compound & space group & case & theory & volume [Å³/atom] & experiment \\
\hline
Cd2Si2BiAs3 & C2, monoclinic & - & PET-MAD-S 1.6 (machine-learned potential) & 26.1 & - \\
CaHfO3 & R3c & - & DFT-HSE06 & 13.0 & - \\
In4AlP4Sb & R3m, rhombohedral & - & rev-vdW-DF2 & 27.0 & - \\
NbRu2Al & Fm-3m, cubic & biaxially strained by +0.5% in the (001) plane & r²SCAN+D3(BJ) & 14.5 & unstrained NbRu2Al (Fm-3m): volume 14.43 Å³/atom (diffraction) \\
Fr3Cs3H2Br4 & C2/m, monoclinic & - & DFT-r2SCAN & 44.9 & - \\
KAgC2 & P4/mmm, tetragonal & - & MACE-MPA-0 (machine-learned potential) & 24.9 & - \\
GaAlBSb3 & Cm, monoclinic & - & PET-OMat-S (machine-learned potential) & 26.1 & - \\
GaCl2I & C2/m, monoclinic & pressurized to 6 GPa & DFT (LDA) & 24.0 & - \\
TaMo4 & I4/m, tetragonal & biaxially strained by +3.6% in the (001) plane & DFT-PBEsol & 16.5 & - \\
RbNaZnF6 & P312, trigonal & - & WC & 17.8 & - \\
Zn2SSe & P-4m2, tetragonal & - & DFT-r2SCAN & 21.1 & - \\
Ti4LiCu & Cmmm, orthorhombic & - & BEEF-vdW & 16.0 & - \\